Computed values

Crystal, Symmetry, System, Method, Remark, Result, measured
Nb3TaSi8, "C222, orthorhombic", -, PBE, -, atomic volume 15 Å³/atom, -
CdCl2-type nickel dichloride, -, -1.5% equibiaxial strain in (0001), PBE+D3(BJ), -, atomic volume 19 Å³/atom, unstrained NiCl2 (R-3m): volume = 20.31 Å³/atom (diffraction)
Ga5PAs2Sb2, R3m, -, PET-MAD-S 1.6 (machine-learned potential), -, atomic volume 25 Å³/atom, -
MoReS4, -, "sheet, -1.2% biaxial strain in its plane", MACE-MPA-0 (machine-learned potential), -, strain energy 5.598 meV atom⁻¹; average in-plane stress (tensile positive) -2.523 N/m, -
CeNi4Pb, Cmmm, -, PBE, -, atomic volume 16 Å³/atom, -
TlPbI2Br, "P4/mmm, tetragonal", -, MACE-MPA-0 (machine-learned potential), -, enthalpy of formation -0.8 eV/atom, -
Rb5NaSe3, "P-62m, hexagonal", -, PBE, -, calculated band-gap energy 1.1 eV, -
LiBiO3, R-3c, -, PBEsol, -, me* 0.54 mₑ, -
Hf4NbN5, "R-3m, rhombohedral", -, PBE, -, calculated band-gap energy 0.0 eV, -
rhombohedral gallium trifluoride, -, -, PBEsol, -, volumetric mass density 4.490 g/cm³; average nearest-neighbor distance 1.901 angstrom; unit-cell edge length a 4.970 angstrom; lattice constant c 13.15 angstrom; mean distance d_avg of the 6 nearest atoms from the Ga site 1.901 angstrom, "density = 4.47 g/cm³ (298 K), a = 5.012, c = 12.99 Å (293 K, diffraction)"
Sr2ZrHfO6, "P4/mmm, tetragonal", -, PBEsol, -, enthalpy of formation -3.4 eV/atom, -
TmFe2In, "Fm-3m, cubic", -, PBE, -, average DOS within approximately ±0.2 eV of the Fermi level 2.220 states/eV per atom; average vF 1.519 10⁵ m/s; electron spin polarization in an energy window around EF -74.65 %; largest single-site spin moment (m_max) 2.257 μ_B, -
Na2MgSe2, "Ibam, orthorhombic", -, PBE0@PBE, -, calculated direct band gap 3.721 eV, -
KLiBi2O6, R32, -, AM05, doubtful: the gap is so narrow that the bands may be inverted, orientationally averaged effective hole mass (harmonic average) 3.048 mₑ, -
α-rhombohedral elemental boron, -, -1.6% equibiaxial strain in (10-10), PET-MAD-S 1.6 (machine-learned potential), -, atomic volume 7 Å³/atom, unstrained B (R-3m): volume = 7.32 Å³/atom (diffraction)
Ge5C7, Cm, -2.25% biaxial strain in the (010) plane, PET-OMAD-S (machine-learned potential), -, strain energy 8.429 meV atom⁻¹; mean in-plane stress σ∥ (positive = tensile) -5.158 GPa, -